First-principles data

Compound; Space group; Functional; Volume [Å3/atom]; experiment
orthorhombic Sc6MgCu5; Cmmm; r²SCAN; 17.8; -
rhombohedral NaErO2; R-3m; r²SCAN; 13.4; volume = 13.72 Å³/atom (diffraction)
rhombohedral Ba12IrAu6; R-3; r²SCAN; 43.0; -
orthorhombic YSc2Ru; Immm; r²SCAN; 22.4; -
triclinic Ba3EuF10; P-1; r²SCAN; 16.6; -
orthorhombic CdSiAsP; I212121; r²SCAN; 22.6; -
CaSn(OH)2Br2; P3m1; r²SCAN; 18.3; -
orthorhombic Y3Pt2Si2; Cmcm; r²SCAN; 20.5; -